Calculated properties

* GdPd3B (Pm-3m): PBEsol (remark: doubtful) volume 15.6 Å³ per atom [measured: volume = 14.25 Å³/atom (diffraction)]
* copper aluminum ditelluride (I-42d), (001) biaxial strain, ε = +3%: HSE06 volume 28.4 Å³ per atom
* IrNiGe2Si2 (R-3m): MACE-MPA-0 (machine-learned potential) volume 15.6 Å³ per atom
* HfNi4Cd (F-43m): HSE06 volume 13.2 Å³ per atom
* Ruddlesden-Popper strontium orthotitanate (I4/mmm): r2SCAN volume 13.7 Å³ per atom [measured: volume = 13.58 Å³/atom (diffraction)]
* Fr2AsOF5 (I4mm), -1.6% uniaxial strain along [110]: HSE06 volume 22.5 Å³ per atom
* ordered Hf2Mo0.5W0.5Pb (P4/mmm), (100) biaxial strain, ε = +2%: PBEsol volume 20.3 Å³ per atom
* CuAgB2Se4 (I-4), +1% biaxial strain in the (001) plane: BEEF-vdW volume 19.0 Å³ per atom
* mu-Nb6Co7 (R-3m), -2% uniaxial strain along [0001]: PBEsol volume 13.1 Å³ per atom
* IrCuAl2 (Cmme): SevenNet-0 (machine-learned potential) volume 13.7 Å³ per atom
* Zr5Sb4 (P6_3/mcm): PET-MAD-S 1.6 (machine-learned potential) volume 22.4 Å³ per atom
* PdCrS4 (P2/m): vdW-DF-cx volume 16.8 Å³ per atom
* C12H4N4S3 (Pna2_1): rVV10 (remark: doubtful: the cell isn't fully relaxed) volume 12.2 Å³ per atom [measured: volume = 12.41 Å³/atom (173 K, diffraction)]
* Nb2MoIr3Co6 (Pmmm), (001) biaxial strain, ε = +2.4%: PBEsol volume 12.9 Å³ per atom
* VZnGa (P6_3/mmc), pressure: 3 GPa: HSE06 (remark: doubtful) volume 14.6 Å³ per atom
* CaPt3Si2 (P6/mmm): BLYP volume 18.5 Å³ per atom